With HISS, we obtain for LaScNi$_2$Sn$_2$ in P$\bar{3}$m1 (at a pressure of 2 GPa) a mean atomic volume of 20.3 Å^3/atom.

With r2SCAN+SOC, we obtain for BaCaBeSb$_2$ in Cmc2$_1$ (at a pressure of 1 GPa) a mean atomic volume of 29.4 Å^3/atom.

With CHGNet 0.3.0 (machine-learned potential), we obtain for AuCd in P4/mmm (remark: doubtful: it relaxed to a cell whose proportions differ from the given one's by over 8%) a mean atomic volume of 19.7 Å^3/atom. When AuCd (Pm-3m) is measured, the volume is 18.30 Å³/atom (diffraction).

With r2SCAN+D3(BJ), we obtain for LaYGaIn in F$\bar{4}$3m a mean atomic volume of 26.3 Å^3/atom.